DFT results

Formula & Symmetry & System & Method & Remark & Result & experiment \\
\hline
Na2AgTlF6 & #146 & - & PBEsol & - & energy of formation -2.00 eV per atom & - \\
LaLuO3 & Imma & - & r2SCAN & - & density 8.105 g/cm³; mean distance to the nearest neighbour 2.229 Å; lattice constant a 5.934 Å; lattice constant b 8.486 Å; lattice constant c 5.889 Å; mean distance from the Lu site to its 6 nearest neighbours 2.210 Å & - \\
ordered W0.5Mo0.5IrCo2 & #38 & under biaxial strain of -1% in the (001) plane & PBEsol & - & lattice constant a 4.100 Å; lattice constant b 5.210 Å; lattice constant c 9.132 Å; density 15.32 g/cm³; mean distance to the nearest neighbour 2.529 Å; shortest distance from Ir to its first shell of neighbours 2.540 Å & - \\
Hf3Zr3RuSb2 & #189 & - & PET-MAD-S 1.6 (machine-learned potential) & - & bulk modulus 112 GPa & - \\
CsUAuTe3 & Cmcm & - & HSE06 & doubtful & calculated band gap 1.10 eV & - \\
TiVGe & #189 & - & PET-OMat-S (machine-learned potential) & - & energy of formation -0.50 eV per atom & - \\
In3GaAl2P6 & #21 & - & PBEsol & - & volume 22.7 Å³ per atom & - \\
CuS & P3m1 & - & SevenNet-0 (machine-learned potential) & - & volume 17.6 Å³ per atom & CuS (P63/mmc): volume = 17.01 Å³/atom (diffraction) \\